{"compound": "ZrO2", "space_group": "Pca21", "system": "+3% biaxial strain in the (100) plane", "method": "PBEsol+D3(BJ)", "computed band gap [eV]": 3.50, "measured": "unstrained ZrO2 (phase not stated): band gap = 5.8 eV (indirect)"}
{"compound": "Cu2Al2SbPCl2", "space_group": "#5", "system": "+0.8% biaxial strain in the (100) plane", "method": "HSE06 hybrid DFT", "computed band gap [eV]": 2.11}
{"compound": "Ga5AlP5Sb", "space_group": "P3m1", "method": "r2SCAN meta-GGA", "remark": "doubtful: so small a gap may close between the k-points", "computed band gap [eV]": 0.08}
{"compound": "NbTaN2", "space_group": "#25", "method": "r2SCAN meta-GGA", "computed band gap [eV]": 0.00}
{"compound": "ScGa2AlO6", "space_group": "#146", "system": "-1.5% biaxial strain in the (0001) plane", "method": "r²SCAN+rVV10", "computed band gap [eV]": 4.54}
{"compound": "RbMoIn2F6", "space_group": "#225", "method": "PBE0@PBE", "computed band gap [eV]": 2.32}
{"compound": "MgHg4S5", "space_group": "#119", "method": "B3LYP", "computed band gap [eV]": 1.23}
{"compound": "SiGe5N8", "space_group": "#6", "system": "+0.75% shear strain between [010] and [001]", "method": "PBEsol+D3(BJ)", "computed band gap [eV]": 2.11}
{"compound": "CdSiN2", "space_group": "#160", "method": "HSE06 hybrid DFT", "computed band gap [eV]": 0.56}
{"compound": "Ca2Si3C", "space_group": "#155", "system": "-1.2% uniaxial strain along [1-100]", "method": "DFT (PBE)", "computed band gap [eV]": 0.00}
{"compound": "AlB3N4", "space_group": "P-43m", "method": "HSE06 hybrid DFT", "computed band gap [eV]": 4.96}
{"compound": "cuprite Cu2O", "system": "-0.75% biaxial strain in the (001) plane", "method": "PBE0", "computed band gap [eV]": 2.86, "measured": "unstrained Cu2O (cuprite, Pn-3m): band gap = 2.17 eV (single crystal, 1.2 K, optical absorption)"}